According to PBEsol, HoMgCu2Zn2 (No. 44) has a volume per atom of 16 Å³/atom. According to r2SCAN, LaFeO4 (No. 141) has a volume per atom of 15 Å³/atom. At the r2SCAN level, Ca5NiZn2 (Fmmm) shows a volume per atom of 28 Å³/atom. According to r2SCAN+rVV10, NaCuO (No. 139) has a volume per atom of 15 Å³/atom. Experiment gives NaCuO (I4/mmm) a volume of 15.27 Å³/atom (diffraction).